Calculated properties

[r2SCAN+D3(BJ)-ATM] SnNb2O6 (space group C2/c), -1.5% biaxial strain in the (001) plane: computed VBM–CBM gap = 1.89 eV; vs measured: unstrained SnNb2O6 (C2/c): band gap 2.4 eV
[r2SCAN] rhombohedral HKSe (space group R3m, no. 160): hole effective mass m_h* harmonically averaged over directions = 0.892 m₀, G_VRH = 6.12 GPa, E_VRH = 16.13 GPa, elastic stiffness constant C11 = 26.41 GPa, elastic stiffness constant C12 = 13.17 GPa
[PET-OMat-S (machine-learned potential)] orthorhombic SeSn2Te (space group Pmm2, no. 25): formation enthalpy = -0.35 eV atom⁻¹
[rev-vdW-DF2] CaAuMgSi2 (space group I-4m2): mean atomic volume = 19.3 Å3/atom
[EAM (force field)] NiCu2Pt (space group P4/mmm): K_0 = 180 GPa
[SCAN] alpha-PbO2 (space group Pbcn), -1% uniaxial strain along [100]: computed VBM–CBM gap = 0.00 eV; vs measured: unstrained PbO2 (β, P42/mnm): optical gap 1.7 eV
[r2SCANh] MgPbZnSe3 (space group P3m1): computed lowest direct bandgap = 2.111 eV
[HSE06] orthorhombic Mg3SSe2 (space group Immm, no. 71): computed VBM–CBM gap = 2.89 eV
[r2SCAN] orthorhombic Pb4SSe2Te (space group Cmmm, no. 65): computed lowest direct bandgap = 0.592 eV
[EAM (force field)] Ta4Pd (space group I4/mmm) (remark: without LO-TO splitting): ω_max(Γ) = 154 cm^-1
[WC] SnCu (space group P6/mmm): DOS near E_F (about ±0.2 eV) = 0.402 states/eV per atom
[optB88-vdW] tetragonal Al3Ru2 (space group I4/mmm, no. 139): DOS near E_F (about ±0.2 eV) = 0.264 states/eV per atom
[HSE06] tetragonal CGaSc2Zr (space group P4/mmm, no. 123), lattice parameters set to Sc2TiGaC values: minimum optical phonon frequency ω_min at the Γ point (imaginary modes negative) = 143.8 cm^-1
[PET-MAD-S 1.6 (machine-learned potential)] cubic Li2PtSn (space group F-43m, no. 216): mean atomic volume = 15.6 Å3/atom
[DD-RSH-CAM] Al3PAsSb (space group Cm), at 1 GPa: computed VBM–CBM gap = 1.46 eV
[r2SCAN] Rb2Ag2TiSe4 (space group C222): hole effective mass m_h* harmonically averaged over directions = 0.728 m₀
[r2SCAN] triclinic Lu5O12TlW (space group P1, no. 1): mean atomic volume = 13.0 Å3/atom
[r2SCAN+SOC] tetragonal AuBaGe3 (space group I4mm, no. 107): mean atomic volume = 22.6 Å3/atom
[AM05+U] cubic PbS4Zn3 (space group P-43m, no. 215): average electron effective mass = 0.34 m₀
[HSE06+D3(BJ)] monoclinic As2SSe2 (space group C2/m, no. 12): hole effective mass m_h* harmonically averaged over directions = 0.387 m₀, G_VRH = 29.06 GPa, E_VRH = 67.82 GPa, Poisson's ratio (Hill) = 0.167
[SevenNet-0 (machine-learned potential)] tetragonal Ga2MgTe4 (space group I-4, no. 82): mean atomic volume = 33.2 Å3/atom
[SCAN+rVV10] cubic Ga2NSc6 (space group Fm-3m, no. 225): mean atomic volume = 18.6 Å3/atom
[HSEsol] tetragonal Ba2CuNPt (space group P4/mmm, no. 123): mean atomic volume = 24.4 Å3/atom
[optB88-vdW] Hf2TeSeS8 (space group P-1): hole effective mass m_h* harmonically averaged over directions = 0.325 m₀